First-principles data

compound  space group  case  method  remark  result  lab value
rhombohedral AgBiSe2  R-3m  +2.4% biaxial strain in the (11-20) plane, other dimensions held  PBE  -  energy relative to the unstrained structure 10.03 meV atom⁻¹; average in-plane stress (σxx + σyy)/2 (tensile > 0) 2.511 GPa  -
α-LiSiNO  -  uniaxial strain ε = -3.6% along [010]  PBE  -  hole eff. mass (directional harmonic avg.) 2.319 m_0; energy relative to the unstrained structure 6.536 meV atom⁻¹; tension-positive uniaxial stress -5.870 GPa  -
bcc metallic silver  -  -  PBE+D2  -  volume 18.0 A^3/atom  Ag (Fm-3m): volume = 17.06 Å³/atom (diffraction)
BaCuV2F11  I4/m  -  PBE+U  -  largest single-site spin moment (m_max) 1.280 μB  -
SrAl2SnO6  R32  pressurized to 12 GPa  LDA  -  calculated Eg^dir 0.838 eV  -
KHV2O6  R3  -  PBEsol  -  softest optical mode frequency at q = 0 (negative if unstable) -1450 cm^-1  -
rock-salt CrN  Fm-3m  -  r²SCAN  not the ground state; doubtful  volume 9.2 A^3/atom  volume = 8.92 Å³/atom (diffraction)
willemite-II trisilicon tetranitride  -  uniaxial strain ε = +2.4% along [001]  PBE  -  volume 9.8 A^3/atom  unstrained Si3N4 (P63/m): volume = 10.39 Å³/atom (200 K, diffraction)
CsLiTeO4  I-4  -  PBE  -  formation energy -1.48 eV per atom  -
SnSTe  -  atomically thin sheet, biaxially strained in plane by +1%  LDA  -  density of states within about 0.2 eV of the Fermi energy 0.257 states/eV per atom  -
InB3N3As  Pmm2  -  MS2  doubtful: it includes the strain energy of another functional's geometry  formation energy 0.08 eV per atom  -
cubic double perovskite MgSr2TeO6  -  -  PBE  -  D_calc 5.460 g/cc; avg. NN distance rNN 2.131 Å; a-axis lattice constant 8.014 Å; average nearest-neighbor distance at the 12-coordinate Sr site 2.834 Å  -